Simulation summary

HSE06 hybrid DFT run on Bi2Ti4O11 [C2/m] (remark: without LO-TO splitting) finished: maximum zone-center phonon frequency (no LO-TO splitting) = 918 cm-1
HSE06 hybrid DFT run on tetragonal barium titanate [P4mm] (remark: without LO-TO splitting) finished: maximum zone-center phonon frequency (no LO-TO splitting) = 584 cm-1 [experiment: highest zone-centre phonon 520 cm⁻¹ (tetragonal perovskite, powder, 300 K, Raman spectroscopy)]